Calculated properties

At the r2SCAN+rVV10 level, a (201̄)-oriented InGa₂Te₃ surface (No. 12) shows a semi-local DFT electron affinity (EA) of 3.81 eV and a semilocal ionization energy of 5.08 eV.

As measured, BaAg2SnS4 (I222) has a density of 5.022 g/cm³ (orthorhombic, X-ray density). According to HSE, BaAg2SnS4 (I222) has a calculated direct band gap of 2.10 eV, a ρ_calc of 4.86 g/cm3 and a ΔE vs. competing phases of -48 meV atom⁻¹.

According to HSE, LaCuSe₂ (No. 14) has a calculated direct band gap of 1.72 eV and a calculated band gap with SOC of 1.65 eV.

At the a search for surface states (r2SCAN) level, CdAl₄As₄S (No. 31) (face: (1 0 0)) shows a calculated total in-gap energy width of surface states of 0.39 eV, a calculated extension of filled surface states into the gap from the valence band edge of 0.00 eV and a calculated band gap narrowing due to unoccupied surface states of 0.39 eV.

At the r2SCAN+U level, CaFeSiO4 (Pnma) shows a formation energy per atom of -2.82 eV per atom.

According to r2SCAN+U, Na₂SrMnV₂O₈ (No. 14) (element: O) has an Eb of the most loosely bound O atom of 5.14 eV, a decrease in cell volume on removing the least strongly bound O atom of -3.6 Å³ and a change in total magnetization of the cell upon extraction of one oxygen atom of -2 μ_B.

According to r²SCAN, Ti₂FeRu₃Rh₂B₂ (No. 55) has a cell volume per atom of 12.4 Å3/atom.

Experimentally, SrCaSi (Pnma) has a volume of 30.63 Å³/atom (diffraction). At the HSE level, SrCaSi (Pnma) shows a cell volume per atom of 30.4 Å3/atom.

At the GGA-PBEsol level, Ba₇Cu₂₄ZrO₃₂ (No. 1) shows a ρ_calc of 5.65 g/cm3, a ΔE vs. competing phases of 84 meV atom⁻¹ and a N(EF) of 0.20 per eV per atom.

At the r2SCAN+rVV10 level, a (0001)-oriented LiSb₂Te₄ surface (No. 166) shows a surface formation energy of 0.17 J/m2.

At the r2SCAN+rVV10 level, the (100) surface of InGaAlSb3 (Imm2) shows a surface formation energy of 0.65 J/m2.

At the r²SCAN level, Zn₅Se₄S (No. 119) shows a high-frequency dielectric constant ε∞ (r2SCAN) of 6.21.

At the r²SCAN level, Y₁₁Al₂₀WO₄₈ (No. 22) shows a ρ_calc of 4.75 g/cm3 and a cohesion energy of 6.73 eV per atom.

According to the study of adsorption in HSE06 (starting from r2SCAN's structures), the (010) surface of Ba2MgO3 (C2/c) has a F adsorption energy (HSE06) of 0.22 eV.

At the r2SCAN+rVV10 level, Cu₂InAlTe₄ (No. 82) shows a bulk elastic modulus of 55 GPa.

At the the study of adsorption in HSE06 (starting from r2SCAN's structures) level, a (100)-oriented Rb₂Au₃Ga₂ surface (No. 14) shows a H adsorption energy (HSE06) of -0.185 eV, a ΔE_ads(CO) at the HSE06 level of -0.31 eV and a HSE06 adsorption energy of H relative to that of CO of 0.12 eV.

According to r2SCAN+rVV10, Sr₃ZnON₂ (No. 123) has a cell volume per atom of 18.2 Å3/atom.

According to r2SCANh, Zn8Ge8MoTe7O48 (P312) has a calculated band gap with SOC of 3.85 eV, a ρ_calc of 6.19 g/cm3 and a ΔE vs. competing phases of 28 meV atom⁻¹.

According to r²SCAN, a (112̄)-oriented ScZr₅N₄ surface (No. 12) has a surface formation energy of 1.56 J/m2.

At the r²SCAN level, MgTa₂N₃ (No. 193) (species: O2) shows an energy released on O₂ uptake of 7.95 eV per molecule and a first-step O₂ uptake by mass of 3.7 %.

At the r²SCAN level, BaAl11 (I41/amd) shows a ρ_calc of 3.18 g/cm3, a ΔE vs. competing phases of 47 meV atom⁻¹, a cohesion energy of 3.53 eV per atom and a N(EF) of 0.44 per eV per atom.

According to HSE, ScAl₃N₄ (No. 6) has a calculated direct band gap of 5.09 eV.

According to r²SCAN, a (112)-oriented Ta₄VGe₃ surface (No. 140) has a surface formation energy of 2.10 J/m2.

According to HSE, CaTb₂Se₄ (No. 10) (remark: 4f levels left out) has a calculated E_gap of 1.84 eV.

According to r²SCAN, Ta8Nb8C6F (P3m1) (no spin) has a formation energy per atom of -0.47 eV per atom.

According to r²SCAN, a neutral N vacancy in Sr3BiN (P63/mmc) has a vacancy-induced change in total magnetic moment of 0.00 μ_B.

At the r²SCAN level, LaAuTe2 (Pbcm) shows a cell volume per atom of 29.9 Å3/atom.

According to r²SCAN, a (111̄)-oriented Na₃Zn₂SbO₆ surface (No. 12) has a surface formation energy of 0.91 J/m2.

At the r²SCAN level, a (101̄0)-oriented AgScO₂ surface (No. 194) shows an E_vac − E_VBM of 5.47 eV.

According to r²SCAN, a (001)-oriented LaGaTe₂ surface (No. 11) has a surface formation energy of 0.43 J/m2.

According to r2SCAN+rVV10, B2 TiCo (No. 221) has a net magnetization of 0.45 μB per atom.

According to r²SCAN, Zr₃NiO (No. 63) has an elongation of the equilibrium crystal shape of 1.03, a flatness of the Wulff construction of 1.18, a Wulff area fraction of the main facet family of 25 %, a weighted surface energy γ̄ (Wulff shape) of 1.803 J/m2, a formation energy ΔEf for a 5 nm crystallite of -1.168 eV per atom and a sphericity (Wulff construction) of 0.94.